First-principles data

As measured, SrFeO2 (P4/mmm) has an ordered moment of 3.6 μB (for Fe, 10 K, neutron powder diffraction). SrFeO2 (P4/mmm) was studied in PBE, where its D(EF) equals 0.840 states/eV per atom, its average vF equals 1.705 10⁵ m/s, its spin polarization near the Fermi level equals -99.78 % and its highest spin moment of any atom equals 3.524 Bohr magnetons. As measured, C2SiTi3 (P63/mmc) has a = 3.074, c = 17.68 Å (diffraction) and a density of 4.53 g/cm³ (theoretical (full) density). Within PBE, alpha-C2SiTi3 is found to have a cell length a of 3.072 Å, a unit cell dimension c of 17.73 Å, a calculated density of 4.485 g/cm3 and an average nearest-neighbor distance ⟨dNN⟩ of 2.210 Å. Zr4Co7Ge6 (Im-3m) (-0.5% uniaxial strain along [001]) was studied in revPBE, where its DOS within ~0.4 eV of EF equals 0.549 states/eV per atom, its strain energy equals 0.243 meV atom⁻¹ and its uniaxial stress (+ tensile, − compressive) equals -1.079 GPa. AlGaO3 (Pmn21) (+1% equibiaxial strain in (001), other strain components zero) was studied in PBEsol, where its electron effective mass equals 0.39 m_0. In experiments on unstrained Mo2S2Sb (P21/m), the volume is 18.68 Å³/atom (diffraction). Within PET-OMAD-S (machine-learned potential), Mo2S2Sb (P21/m) (-1% strain applied along the [001] axis) is found to have a volume of 18.3 Å3/atom. Cd3SeTe2 (I-4m2) was studied in SevenNet-0 (machine-learned potential), where its Hill shear modulus equals 9.96 GPa, its Hill-averaged Young's modulus equals 27.36 GPa, its elastic stiffness constant C11 equals 50.16 GPa, its elastic stiffness constant C12 equals 24.36 GPa, its elastic stiffness constant C13 equals 32.20 GPa and its elastic stiffness constant C33 equals 45.87 GPa. N6NbTi2W3 (P3m1) (pressurized to 2.5 GPa) was studied in r2SCAN, where its cell length a equals 2.864 Å, its unit cell dimension c equals 16.91 Å, its calculated density equals 11.39 g/cm3, its average nearest-neighbor distance ⟨dNN⟩ equals 2.160 Å, its min. Ti–1NN distance equals 2.122 Å and its longest Ti–neighbour distance in the first coordination sphere equals 2.125 Å. AlWN2 (P-3m1) was studied in PBE, where its volume equals 9.4 Å3/atom. AlInPt5 (P4/mmm) was studied in PET-OMat-S (machine-learned potential), where its Hill shear modulus equals 51.24 GPa, its Hill-averaged Young's modulus equals 140.0 GPa, its elastic stiffness constant C11 equals 222.6 GPa, its elastic stiffness constant C12 equals 152.1 GPa, its elastic stiffness constant C13 equals 152.2 GPa and its elastic stiffness constant C33 equals 215.0 GPa. Within LDA, C2PdRb2 (P-3m1) (in the K2PdC2 lattice) is found to have an average nearest-neighbor distance ⟨dNN⟩ of 2.059 Å and an average Rb-site bond length (12 nearest neighbors) of 3.285 Å. ordered Sn0.125Si0.875C (Cm) was studied in LDA, where its calculated Eg^dir equals 1.644 eV. Within LDA, ordered In0.5GaAl0.5O3 (Cm) (+1% strain applied along the [001] axis) is found to have an electron effective mass of 0.23 m_0. Within PET-OMAD-S (machine-learned potential), Ni3Sb (P63/mmc) (+1.5% equibiaxial strain in (0001), other strain components zero) (remark: without LO-TO splitting) is found to have a highest optical phonon frequency at Γ of 255 cm-1. Within PBE+SOC, InCu2 (P6/mmm) is found to have a calculated bandgap of 0.00 eV. Within HSE06, a sheet of MnI2 (on the lattice of CrI2) is found to have a net magnetization of 1.67 μB per atom. As measured, unstrained InP (F-43m) has a volume of 25.41 Å³/atom (diffraction). zinc-blende InP (F-43m) (-2% biaxial strain in the (001) plane) was studied in Vashishta (force field), where its volume equals 24.8 Å3/atom.